Computed values

According to MACE-MPA-0 (a learned potential that was trained on PBE), at its own relaxed structure and not DFT's, KBO<sub>2</sub> (R-3c) has a volume of 15 Å³ per atom. Measurements on it find a volume of 14.37 Å³/atom (diffraction).
According to HSE06 hybrid DFT, NaH<sub>3</sub>Se<sub>2</sub>O<sub>6</sub> (P2<sub>1</sub>/c) has a volume of 13 Å³ per atom.
At the MS2 level, In(OH)3 (R-3) shows a volume of 9 Å³ per atom.
According to B3LYP, Cr2N (P-31m) has a volume of 11 Å³ per atom. Experimentally, it has a volume of 9.97 Å³/atom (diffraction).
According to revPBE+D3, the Sc-Ni compound ScNi (Pm-3m) has a volume of 15 Å³ per atom. Experiment gives it a volume of 15.94 Å³/atom (diffraction).
At the vdW-DF3-opt2 level, Cs2AgVS4 (Fddd) shows a volume of 30 Å³ per atom. When it is measured, the volume is 30.87 Å³/atom (diffraction).
According to r2SCAN meta-GGA, B20 RuGe (P2<sub>1</sub>3) has a volume of 14 Å³ per atom.
At the BLYP level, rutile ZnF<sub>2</sub> (P4<sub>2</sub>/mnm) shows a volume of 12 Å³ per atom. In the lab, it shows a volume of 11.56 Å³/atom (293 K, diffraction).
At the RPBE level, rock-salt LiI shows a volume of 29 Å³ per atom. As measured, LiI (Fm-3m) has a volume of 27.00 Å³/atom (diffraction).
At the r2SCAN+D4 level, PdCrO<sub>2</sub> delafossite shows a volume of 12 Å³ per atom.
At the RPBE level, PdSe (P42/mbc) shows a volume of 21 Å³ per atom. In the lab, it shows a volume of 19.50 Å³/atom (153 K, diffraction).
According to vdW-DF3-opt2, double perovskite Ba<sub>2</sub>MgWO<sub>6</sub> (Fm-3m) has a volume of 13 Å³ per atom. When it is measured, the volume is 13.35 Å³/atom (diffraction).
At the r2SCAN meta-GGA level, Ba(IO<sub>3</sub>)<sub>2</sub>·H<sub>2</sub>O (C2/c) shows a volume of 15 Å³ per atom. In the lab, it shows a volume of 14.91 Å³/atom (diffraction).
At the r2SCAN meta-GGA level, Hf<sub>2</sub>InC MAX phase shows a volume of 18 Å³ per atom.
At the DFT (PBEsol) level, A15-type V<sub>3</sub>Ge shows a volume of 13 Å³ per atom. Experiment gives it a volume of 13.48 Å³/atom (diffraction).
At the r2SCAN meta-GGA level, cubic Laves phase LaAl<sub>2</sub> shows a volume of 22 Å³ per atom.
According to PBE0, BaH2 (Pnma) has a volume of 18 Å³ per atom. In the lab, it shows a volume of 18.54 Å³/atom (diffraction).
According to DFT (PBE), A-type Pr<sub>2</sub>O<sub>3</sub> has a volume of 16 Å³ per atom. In experiments on Pr2O3 (P321), the volume is 15.40 Å³/atom (diffraction).
According to revTPSS, 312 MAX phase Ti<sub>3</sub>GeC<sub>2</sub> has a volume of 12 Å³ per atom.
According to revPBE+D3, perovskite YTiO3 (Pnma) has a volume of 11 Å³ per atom. In experiments on it, the volume is 11.47 Å³/atom (127 K, diffraction).
At the optB86b-vdW level, trirutile CoSb<sub>2</sub>O<sub>6</sub> shows a volume of 12 Å³ per atom. Experiment gives it a volume of 11.14 Å³/atom (diffraction).
At the AM05 level, SnGeS<sub>3</sub> (P2<sub>1</sub>/c) shows a volume of 27 Å³ per atom. In the lab, SnGeS3 (P21/c) shows a volume of 24.47 Å³/atom (diffraction).
According to LAK, ferroelectric NaNO<sub>2</sub> has a volume of 12 Å³ per atom. When it is measured, the volume is 13.92 Å³/atom (diffraction).
According to AM05, Ni<sub>2</sub>SiO<sub>4</sub> spinel has a volume of 9 Å³ per atom. When Ni2SiO4 (Fd-3m) is measured, the volume is 9.30 Å³/atom (293 K, diffraction).